DFT results

SnGe2Si5 [Pmm2], -2.4% biaxial strain in the (100) plane
functional: GFN1-xTB (tight binding)
remark: without LO-TO splitting
highest Γ-point phonon frequency: 493 1/cm

manganese zinc telluride (MnZn3Te4) [P-42m, tetragonal], (110) in-plane biaxial strain of -1.6%
functional: vdW-DF2
maximum local spin moment: 4.093 Bohr magnetons

Cd5SSeTe3 [R3m], -0.8% uniaxial strain along [0001]
functional: DD-r2SCANH
calculated minimum vertical band gap: 1.338 eV

Li2MgIn [Fm-3m]
functional: BEEF-vdW
DOS within ~0.2 eV of EF: 0.312 states/eV per atom
average Fermi velocity: 10.03 10⁵ m/s
intraband plasma frequency ωp (isotropic average): 6.609 eV
direction-averaged ρλ: 11.39 10⁻¹⁶ Ω m²

TiRu2Al3 [Pm]
functional: DFT (r2SCAN)
resistivity ρ at 300 K: 42.7 μΩ cm

PtGeSTe [C2/m, monoclinic]
functional: DFT (PBEsol)
ρ: 8.640 g/cm3
mean NN distance: 2.470 Å
unit cell dimension a: 7.419 Å
lattice parameter b: 3.719 Å
cell length c: 12.19 Å
β (conventional cell): 102.4 deg

zinc sulfide (ZnS) [P63mc, hexagonal], (0001) in-plane biaxial strain of +1%
functional: DFT (r2SCAN)
unit cell dimension a: 3.848 Å
cell length c: 49.50 Å
ρ: 4.078 g/cm3
mean NN distance: 2.337 Å
shortest Zn nearest-neighbour distance: 2.336 Å
longest Zn bond length in the first coordination shell: 2.349 Å
experimental value: unstrained ZnS (16-layer polytype, P63mc): a = 3.82, c = 50.08 Å (diffraction); unstrained ZnS (phase not stated): density 4100 kg/m³ (Ag-activated scintillator)

Pd6Te3Se [R3, rhombohedral]
functional: MACE-MPA-0 (machine-learned potential)
minimum optical phonon frequency ω_min at the Γ point (imaginary modes negative): 58.66 1/cm

intermetallic CoRu7 [Fm-3m, cubic]
functional: DFT (r2SCAN)
V/N: 13.2 Å³/atom

CdZn7Se2Te6 [Pmm2], -0.8% biaxial strain in the (010) plane
functional: DFT (r2SCAN)
longest Cd bond length in the first coordination shell: 2.775 Å
lattice strain Δd/d0 of the (010) planes: 0.602 %

CaMg2AsSb [P3m1, trigonal]
functional: PET-OMAD-S (machine-learned potential)
V/N: 25.3 Å³/atom

Zr2NS [P63/mmc, hexagonal]
functional: DFT (r2SCAN)
basal-plane resistivity due to electron-phonon scattering at 300 K: 22.06 μΩ cm
phonon contribution to the c-axis resistivity at 300 K: 59.49 μΩ cm
λ: 0.658
electronic MFP λe (T = 300 K): 4.548 nm